Computed values

compound  symmetry  case  method  atomic volume [Å³/atom]  experimental value
AlIn3NAs3  R3m  -  PBEsol  23.5  -
C10H8N2  P21/c  at 1.5 GPa  rVV10  9.2  C10H8N2 (P21/c) at ambient pressure: volume 10.67 Å³/atom (100 K, diffraction)
HgZn3Mg6S2Te8  Cm  (100) in-plane biaxial strain of +1%  PET-MAD-S 1.6+D3(BJ) (machine-learned potential)  30.0  -
AlNaAsH  P6_3mc  -  MACE-MPA-0 (machine-learned potential)  18.9  -
C5N4  R3c  (11-20) in-plane biaxial strain of +2%  r2SCAN+D3(BJ)  14.3  -
La4Co4AlGa  C2  -  PET-OMat-S (machine-learned potential)  20.5  -
ZnO  P3m1  (0001) in-plane biaxial strain of +3.6%  BLYP  13.1  unstrained ZnO (P63mc): volume 11.90 Å³/atom (293 K, diffraction)
Cu3PtTi4  Pmm2  -  PBEsol  14.2  -
SnSbO4  I-4m2  -  r2SCAN  14.4  -
OsBaF6  R-3m  -  r2SCANh  14.7  -
Ga7Cd  Fm-3m  -  GAM  18.8  -
ReSrF6  R-3m  -  HSE06  13.9  -
YLuN2  P-3m1  +2.4% biaxial strain in the (0001) plane  PBEsol  14.2  -
SiSe3  P2_1/m  -  vdW-DF2  28.3  -
NbW  P4/nmm  -  r2SCAN  16.8  -
LiGaS2  Amm2  -  PBEsol  20.0  LiGaS2 (Pna21): volume 19.90 Å³/atom (diffraction)